Calculated properties

| Crystal | Space group | System | Theory | Remark | Result | experiment |
|---|---|---|---|---|---|---|
| (101) Hf2 Si1 surface | I4/mcm, No. 140 | film thickness 4.0 Å | PET-OMAD-S (machine-learned potential) | - | E_surf 2.17 J/m² | - |
| (11-20) Ge1 Si2 surface | P-3m1, No. 164 | H-terminated 3.9 Å slab | DFT (PBEsol) | - | VBM depth below vacuum 5.01 eV | - |
| Al2 H8 Mg1 | - | two-dimensional (2D) nanosheet | hybrid DFT (HSE06) | - | conduction band minimum below the vacuum level 2.74 eV | - |
| Ga1 In1 Se2 | R3m, No. 160 | - | HSE06@PBE | doubtful: the step to a band edge, which was taken from another method's bands, may not hold here | calculated minimum direct band gap 0.776 eV | - |
| Se | Pm-3m, No. 221 | - | DFT (PBEsol) | - | mean atomic volume 21.6 Å3/atom | Se (P21/c): volume 30.13 Å³/atom (diffraction) |
| N1 Ru2 | R-3m, No. 166 | - | DFT (PBEsol) | - | length of lattice vector a 2.720 Å; cell length c 15.16 Å; theoretical density 11.08 g/cc; average nearest-neighbour interatomic distance 2.116 Å; closest atom–atom distance 2.116 Å | - |
| N3 Nb2 Ta1 | Amm2, No. 38 | neutral Ta vacancy defect (v_Ta), 30-atom supercell, referenced to the pure elements | PET-OMat-S (machine-learned potential) | - | E_form 2.69 eV | - |
| Mn2Fe2Co | C2/m | (100) surface, 11.5 Å film | DFT (PBEsol) | - | magnetic moment per atom 2.00 Bohr magnetons per atom | - |
| body-centered tetragonal In | - | substitutional Zn atom (Zn_In), 1 out of 27 | DFT (r2SCAN) | - | density of states within about 0.4 eV of the Fermi energy 0.414 states/eV per atom | - |
| Cu2S | I41/amd | P substituting for S, under +0.75% of biaxial strain in the (001) plane, 1 in 8 | DFT (PBE) | doubtful | density of states within about 0.4 eV of the Fermi energy 0.183 states/eV per atom | - |
| GaAl2 | Immm | - | PET-OMAD-S (machine-learned potential) | - | mean atomic volume 16.5 Å3/atom | - |
| Ga1 In1 N3 Sc1 | P3m1, No. 156 | Zn substitutional on Ga (Zn_Ga), 1 out of 4 | DFT (PBEsol) | - | substitutional energy 1.55 eV | - |
| (11-20) Mo1 Ru1 surface | P-6m2, No. 187 | film thickness 6.8 Å | DFT (PBEsol) | - | average nearest-neighbour interatomic distance 2.580 Å; height difference between the highest and lowest nuclei in the film 5.287 Å; closest atom–atom distance 2.552 Å | - |
| Cd4 Mg3 Te8 Zn1 | I-4m2, No. 119 | - | DFT (r2SCAN) | - | orientationally averaged effective hole mass (harmonic average) 0.302 m0 | - |
| (110) Al1 Co2 Cr1 surface | Fm-3m, No. 225 | film thickness 6.0 Å | DFT (PBEsol) | doubtful | E_surf 2.54 J/m² | - |
| VTiO4 | Cmmm | (100) surface, 9.8 Å film | DFT (PBE) | - | E_surf 0.55 J/m² | - |
| FeCoPtNi | P4mm | (110) surface, 7.3 Å film | DFT (LDA) | - | spin polarisation in the vicinity of the Fermi level -55.57 % | - |
| K1 La1 O6 Ti2 | P4/mmm, No. 123 | neutral La vacancy defect (v_La), 40-atom supercell, referenced to the pure elements | DFT (PBE) | doubtful: it includes the strain energy of another functional's geometry | E_form 12.08 eV | - |
| Cr2In | I4/mmm | - | DFT (LDA) | doubtful: it includes the strain energy of another functional's geometry | formation energy per atom 0.25 eV atom⁻¹ | - |
| Al3 As1 P1 Sb1 | P3m1, No. 156 | neutral As-on-P antisite (As_P), 24-atom supercell | DFT (r2SCAN) | - | average displacement of first-nearest-neighbor atoms away from the defect site 0.054 Å; largest atomic shift in the host crystal 0.062 Å | - |
| Ga1 In5 Se5 Te1 | - | two-dimensional (2D) nanosheet | PBE0@PBE | doubtful | conduction band minimum below the vacuum level 3.59 eV | - |
| FePt4Co3 | P-4m2 | - | SevenNet-l3i5 (machine-learned potential) | - | mean atomic volume 13.3 Å3/atom | - |
| (100) tetragonal rutile VO2 surface | - | film thickness 4.5 Å | DFT (r2SCAN) | doubtful: it includes the strain energy of another functional's geometry | E_surf 0.92 J/m² | - |
| (100) rutile TiO2 surface | - | film thickness 11.6 Å | DFT (LDA) | - | VBM depth below vacuum 7.94 eV | TiO2 (P42/mnm): ionisation energy 7.67 eV (single crystal, (110) face, UPS work function plus XPS valence-band edge) |
| Hg1 Nb3 Sn1 Ta3 | R3, No. 146 | - | SevenNet-l3i5 (machine-learned potential) | - | Voigt–Reuss–Hill shear modulus 39.01 GPa; Hill-averaged Young's modulus 108.9 GPa; highest phonon frequency at q = 0 for the cell used in the calculation 189.0 cm^-1; alloy formation enthalpy from the Pm-3 parent compounds Nb6HgSn and Ta6HgSn -5.803 meV/atom; Poisson's ratio from the Hill-averaged bulk and shear moduli 0.396; speed of sound (longitudinal, polycrystalline) 4.258 km s⁻¹ | - |
| Sc2In | - | (10-10) film, about 9 Å thick, with Hf for the outermost Sc | DFT (LDA) | - | calculated E_gap 0.00 eV | - |
| Nb1 O5 Ta1 | P21/m, No. 11 | neutral Ta vacancy defect (v_Ta), 28-atom supercell, referenced to the pure elements | DFT (PBEsol) | doubtful: it includes the strain energy of another functional's geometry | E_form 17.65 eV | - |
| ZnO | - | (10-10) film, about 11 Å thick, with Ni for the outermost Zn | DFT (PBE) | - | conduction band minimum below the vacuum level 5.37 eV | - |
| (100) Ag1 Pd3 surface | I4/mmm, No. 139 | film thickness 5.8 Å | EAM (force field) | - | E_surf 1.43 J/m² | - |
| NaCdSb | Pnma | - | DFT (r2SCAN) | - | calculated minimum direct band gap 0.431 eV | - |
| (111) Si surface | - | H-terminated 9.4 Å slab | rSCAN | - | conduction band minimum below the vacuum level 3.67 eV | - |
| BAlAs2 | P-4m2 | neutral Al-on-B antisite, 32-atom cell | revPBE+D3(BJ) | - | calculated largest Eg near the Fermi energy 0.641 eV; calculated gap between the highest occupied and lowest unoccupied levels 0.641 eV | - |